Formula, Symmetry, Case, measured, Theory, Result
Cu2MgHfSe4, P-3m1, -, -, MACE-MPA-0 (machine-learned potential), incompressibility 51 GPa
TiNbC, P3m1, -, -, PBE, formation energy -0.6 eV atom⁻¹
CrFeB4, P-6m2, +2% uniaxial strain along [1-100], -, PW91, D(E) averaged from about 0.2 eV below to about 0.2 eV above EF 0.476 states/eV per atom
cubic GaIn3N4, P-43m, -, -, PBE, Voigt–Reuss–Hill shear modulus 60.71 GPa; E_VRH 157.9 GPa; elastic modulus C11 178.2 GPa; elastic modulus C12 108.6 GPa; elastic modulus C44 88.15 GPa
juangodoyite (C2CuNa2O6), -, -, -, PBE+U+D3(BJ), computed Eg 1.6 eV
rutile GeO2, P42/mnm, +1% biaxial strain in the (100) plane, "unstrained GeO2 (rutile, P42/mnm): band gap 4.68 eV (10 K, optical absorption)", PBEsol+D3(BJ), computed Eg 1.5 eV
cubic strontium titanate, -, -3% uniaxial strain along [111], unstrained SrTiO3 (Pm-3m): volume 11.85 Å³/atom (diffraction), PBEsol, volume per atom 12 Å3/atom
Ta3W3N4, P4mm, "+1% uniaxial strain along [110], other dimensions held", -, SCAN, D(E) averaged from about 0.2 eV below to about 0.2 eV above EF 0.281 states/eV per atom